Calculated properties

According to PBEsol, W2MoCo3 in Pmm2 (external pressure of 3 GPa) has a density of states within about 0.2 eV of the Fermi energy of 1.116 states/eV per atom.

According to PBEsol, Zr2CrAg in P4/mmm has a density of states within about 0.2 eV of the Fermi energy of 1.026 states/eV per atom and an average vF of 3.068 10⁵ m/s.

Measurements on unstrained Fe3Ge (Pm-3m) find an ordered moment of 2.2 μB (for Fe, magnetization and Mossbauer spectroscopy). At the LDA level, D03 Fe3Ge (+2% (110) biaxial strain) shows a density of states within about 0.2 eV of the Fermi energy of 0.810 states/eV per atom, an average vF of 2.745 10⁵ m/s, an electron spin polarization in an energy window around EF of -23.54 % and a largest atomic spin magnetic moment of 2.550 μB.

At the LDA level, Mo2NiPt in Pmm2 (external pressure of 2 GPa) shows a density of states within about 0.2 eV of the Fermi energy of 0.802 states/eV per atom and an average vF of 3.364 10⁵ m/s.

At the TASK level, CrAg3Te4 in P-43m shows a density of states within about 0.2 eV of the Fermi energy of 0.485 states/eV per atom, an electron spin polarization in an energy window around EF of 24.53 % and a largest atomic spin magnetic moment of 3.159 μB.

At the SG4 level, BaSrRhGe in R3m ((0001) biaxial strain, ε∥ = -3%, ε⊥ = 0) shows a density of states within about 0.2 eV of the Fermi energy of 1.042 states/eV per atom, a strain energy of 19.26 meV/atom and an avg. in-plane stress (+ = tension) of -3.191 GPa.

At the mTASK level, RuRh3Co2 in P3m1 shows a density of states within about 0.2 eV of the Fermi energy of 0.983 states/eV per atom, an electron spin polarization in an energy window around EF of -17.24 % and a largest atomic spin magnetic moment of 2.160 μB.

According to PBEsol, Fe3Co in Immm (+3% (010) biaxial strain) has a density of states within about 0.2 eV of the Fermi energy of 0.507 states/eV per atom, an average vF of 4.498 10⁵ m/s, an electron spin polarization in an energy window around EF of -19.17 %, a largest atomic spin magnetic moment of 2.682 μB, a strain energy of 22.50 meV/atom and an avg. in-plane stress (+ = tension) of 10.21 GPa.

According to LDA, NiRu2Cu5 in Pmmm has a density of states within about 0.2 eV of the Fermi energy of 0.906 states/eV per atom.

At the r2SCAN+SOC level, Zr3Ti3Ta2N2 in Fmmm shows a density of states within about 0.2 eV of the Fermi energy of 0.669 states/eV per atom.

According to optB88-vdW, Ti4FeCu3 in P4/mmm has a density of states within about 0.2 eV of the Fermi energy of 1.024 states/eV per atom, an electron spin polarization in an energy window around EF of 7.12 % and a largest atomic spin magnetic moment of 0.686 μB.

At the LDA level, IrNiSi4 in R-3m (-0.8% uniaxial strain along [0001]) shows a density of states within about 0.2 eV of the Fermi energy of 0.234 states/eV per atom, a strain energy of 0.543 meV/atom and a tension-positive uniaxial stress of -1.633 GPa.

At the r2SCAN+rVV10 level, WHfS2Se2 in P3m1 shows a density of states within about 0.2 eV of the Fermi energy of 0.263 states/eV per atom.

At the AM05 level, CoCu4Al2 in R-3m shows a density of states within about 0.2 eV of the Fermi energy of 0.487 states/eV per atom, an electron spin polarization in an energy window around EF of -12.07 % and a largest atomic spin magnetic moment of 0.612 μB.

According to r2SCAN+D3(BJ)-ATM, ScPtCuSn in F-43m (with the lattice vectors of ScPtCuGa) has a density of states within about 0.2 eV of the Fermi energy of 0.282 states/eV per atom and an average vF of 5.216 10⁵ m/s.

According to mBEEF, Hf3Rh2PdAl3 in P-62m (-3% (0001) biaxial strain) has a density of states within about 0.2 eV of the Fermi energy of 0.487 states/eV per atom.

According to r²SCAN, Ti2RuSi2 in P4/mbm (-1.6% uniaxial strain along [100]) has a density of states within about 0.2 eV of the Fermi energy of 0.527 states/eV per atom, a strain energy of 2.902 meV/atom and a tension-positive uniaxial stress of -3.837 GPa.

At the AM05 level, V2CSb in P6_3/mmc shows a density of states within about 0.2 eV of the Fermi energy of 1.016 states/eV per atom.

According to LDA, monoclinic NbTe2 (+2.25% [010] uniaxial strain, lateral dimensions fixed) has a density of states within about 0.2 eV of the Fermi energy of 0.417 states/eV per atom, a strain energy of 4.670 meV/atom and a tension-positive uniaxial stress of 2.559 GPa.

According to r²SCAN, CrZn in P4/nmm (on the lattice of CrAl) has a density of states within about 0.2 eV of the Fermi energy of 0.685 states/eV per atom and an average vF of 2.757 10⁵ m/s.

At the PBEsol level, LaCuGe in P-6m2 shows a density of states within about 0.2 eV of the Fermi energy of 0.642 states/eV per atom and an average vF of 2.753 10⁵ m/s.

According to TM, In4NAs3 in P3m1 has a density of states within about 0.2 eV of the Fermi energy of 0.092 states/eV per atom.

At the OFR2 level, Co2PtNi in P4/mmm shows a density of states within about 0.2 eV of the Fermi energy of 0.857 states/eV per atom, an average vF of 3.678 10⁵ m/s, an electron spin polarization in an energy window around EF of -60.80 % and a largest atomic spin magnetic moment of 1.822 μB.

According to HSE06, tetragonal U3Si (+1.6% (100) biaxial strain) (remark: doubtful: the average over energy may be far from the value at the Fermi level itself, and can even change the other way) has a density of states within about 0.2 eV of the Fermi energy of 1.018 states/eV per atom.

At the LDA level, NbSnPtS6 in P3m1 (external pressure of 1 GPa) shows a density of states within about 0.2 eV of the Fermi energy of 0.267 states/eV per atom.

At the PBEsol level, V5Te4 in I4/m (strained +1.5% in shear between [001] and [110]) shows a density of states within about 0.2 eV of the Fermi energy of 0.680 states/eV per atom, an electron spin polarization in an energy window around EF of -5.61 %, a largest atomic spin magnetic moment of 0.107 μB, a strain energy of 0.596 meV/atom and a shear component of the stress tensor of 0.655 GPa.

According to PBEsol, AgFeP in P4/nmm (external pressure of 1.5 GPa) has a density of states within about 0.2 eV of the Fermi energy of 0.317 states/eV per atom.

According to optPBE-vdW, TiBi2ScO6 in R3 (with the lattice vectors of TiBi2FeO6) has a density of states within about 0.2 eV of the Fermi energy of 0.432 states/eV per atom.

At the revTPSS level, Ni6In2BiSb in P-6m2 shows a density of states within about 0.2 eV of the Fermi energy of 0.603 states/eV per atom.

According to PBEsol, Nb7Mn in I4/mmm has a density of states within about 0.2 eV of the Fermi energy of 1.039 states/eV per atom.

According to r2SCAN+D3(BJ), VTe2 in R3m (at 0.5 GPa) has a density of states within about 0.2 eV of the Fermi energy of 0.255 states/eV per atom, an average vF of 1.922 10⁵ m/s, an electron spin polarization in an energy window around EF of 63.45 % and a largest atomic spin magnetic moment of 1.190 μB.

According to PBEsol, Ta5Cu in C2/m (on the lattice of Mo5Cu) has a density of states within about 0.2 eV of the Fermi energy of 0.808 states/eV per atom.